Calculated properties

When dichromium phosphide [I4_1/amd, No. 141] (on the lattice of Mo2P) is calculated with revPBE, the density of states within about 0.2 eV of the Fermi energy is 0.726 states/eV per atom, the spin polarisation of the electronic states near the Fermi level is 31.88 % and the largest on-site spin moment is 3.033 μ_B. We ran PBEsol on intermetallic NbMoRuCo [Pmmm, No. 47] and found that its density of states within about 0.2 eV of the Fermi energy is 1.082 states/eV per atom, its mean Fermi speed is 4.441 10⁵ m/s, its Voigt–Reuss–Hill shear modulus is 82.87 GPa, its modulus of elasticity (Hill average) is 225.0 GPa, its isotropic Poisson ratio (VRH) is 0.358 and its longitudinal wave velocity of the polycrystalline aggregate is 6.003 km s⁻¹. We ran r2SCAN on RuIrO4 (ruthenium iridium oxide) [Cmmm, No. 65] (-2.25% biaxial strain in the (100) plane) and found that its density of states within about 0.2 eV of the Fermi energy is 0.427 states/eV per atom and its mean biaxial stress (tension positive) is -17.55 GPa. We ran TPSS on BaSrNb2O6 (barium strontium niobium oxide) [P4/mmm, No. 123] and found that its density of states within about 0.2 eV of the Fermi energy is 0.255 states/eV per atom. Experiment gives unstrained MnSi (B20, P213) an ordered moment of 0.4 μB (for Mn, approximate, helical ordered state). We ran revTPSS on FeSi-type manganese monosilicide (+1% biaxial strain in the (001) plane) and found that its density of states within about 0.2 eV of the Fermi energy is 0.528 states/eV per atom, its spin polarisation of the electronic states near the Fermi level is -71.62 % and its largest on-site spin moment is 1.060 μ_B. We ran LDA on intermetallic NiCuAl4 [P4/mmm, No. 123] (on the lattice of PtCuAl4) and found that its density of states within about 0.2 eV of the Fermi energy is 0.353 states/eV per atom. When Na4BaCS [P-6m2] is calculated with PBEsol, the density of states within about 0.2 eV of the Fermi energy is 0.319 states/eV per atom. We ran PBE on MoPtNi [Imm2] and found that its density of states within about 0.2 eV of the Fermi energy is 0.671 states/eV per atom and its mean Fermi speed is 4.241 10⁵ m/s. We ran PBEsol on bismuth-IV (-1.5% biaxial strain in the (100) plane) and found that its density of states within about 0.2 eV of the Fermi energy is 0.539 states/eV per atom and its mean biaxial stress (tension positive) is -1.295 GPa. We ran WC on intermetallic CaCdAl [P-62m, No. 189] and found that its density of states within about 0.2 eV of the Fermi energy is 0.580 states/eV per atom. When rock-salt LaTe [Fm-3m] (+1.5% biaxial strain in the (110) plane, other dimensions held) is calculated with r2SCAN, the density of states within about 0.2 eV of the Fermi energy is 0.712 states/eV per atom, the mean Fermi speed is 6.343 10⁵ m/s, the ΔE vs. the undeformed cell is 5.999 meV/atom and the mean biaxial stress (tension positive) is 1.810 GPa. We ran rev-vdW-DF2 on SnMoS4 (tin molybdenum sulfide) [P3m1, No. 156] (at 2 GPa) and found that its density of states within about 0.2 eV of the Fermi energy is 0.214 states/eV per atom. When TiTaC2 (titanium tantalum carbide) [Pmmn, No. 59] (+2.4% uniaxial strain along [100], other dimensions held) is calculated with LDA, the density of states within about 0.2 eV of the Fermi energy is 0.310 states/eV per atom. When Sr2TiFeO6 [Fm-3m] (+1.5% uniaxial strain along [110]) is calculated with SCAN (remark: doubtful: the run may have ended in a false, metastable or unconverged electronic or spin state), the density of states within about 0.2 eV of the Fermi energy is 0.309 states/eV per atom, the spin polarisation of the electronic states near the Fermi level is -100 % and the largest on-site spin moment is 1.614 μ_B. When InBSb2 [P3m1, No. 156] (at 4.5 GPa) is calculated with WC, the density of states within about 0.2 eV of the Fermi energy is 0.314 states/eV per atom and the mean Fermi speed is 5.825 10⁵ m/s. We ran PBE on EuGe2-type barium disilicide and found that its density of states within about 0.2 eV of the Fermi energy is 0.332 states/eV per atom, its mean Fermi speed is 5.632 10⁵ m/s, its unscreened plasma energy averaged over polarisation directions is 3.642 eV, its in-plane Drude plasma frequency is 3.879 eV, its ħω_p,c is 3.115 eV and its product of resistivity and electron mean free path, averaged over directions is 24.76 10⁻¹⁶ Ω m². When ordered CdS0.25Se0.75 [P4/mmm, No. 123] is calculated with rev-vdW-DF2 (remark: doubtful), the density of states within about 0.2 eV of the Fermi energy is 0.163 states/eV per atom. In experiments on Ni0.5Pt0.5 (alloy, Fm-3m), the ordered moment is 0.28 μB (for Ni, magnetic diffuse neutron scattering). When L10 NiPt [P4/mmm] is calculated with LDA, the density of states within about 0.2 eV of the Fermi energy is 1.861 states/eV per atom, the mean Fermi speed is 2.921 10⁵ m/s, the spin polarisation of the electronic states near the Fermi level is -20.36 % and the largest on-site spin moment is 0.407 μ_B. When AuAg [Pm] is calculated with RPBE, the density of states within about 0.2 eV of the Fermi energy is 0.266 states/eV per atom. We ran PBEsol on Ti2NbVSi4 (titanium niobium vanadium silicide) [Pmmm, No. 47] (-3% biaxial strain in the (001) plane) and found that its density of states within about 0.2 eV of the Fermi energy is 0.591 states/eV per atom, its ΔE vs. the undeformed cell is 12.05 meV/atom and its mean biaxial stress (tension positive) is -5.028 GPa. We ran PBE on intermetallic Hf2Ni2Al [P4/mbm, No. 127] (+0.8% biaxial strain in the (001) plane) and found that its density of states within about 0.2 eV of the Fermi energy is 0.631 states/eV per atom, its ΔE vs. the undeformed cell is 0.852 meV/atom and its mean biaxial stress (tension positive) is 1.397 GPa. We ran PBE on bcc tantalum metal and found that its density of states within about 0.2 eV of the Fermi energy is 1.304 states/eV per atom and its mean Fermi speed is 6.115 10⁵ m/s. We ran r2SCAN on Ti2V2Si3Pd [Pmmm, No. 47] and found that its density of states within about 0.2 eV of the Fermi energy is 0.658 states/eV per atom. When TiRuNiGa [P4mm] is calculated with PBE, the density of states within about 0.2 eV of the Fermi energy is 0.388 states/eV per atom.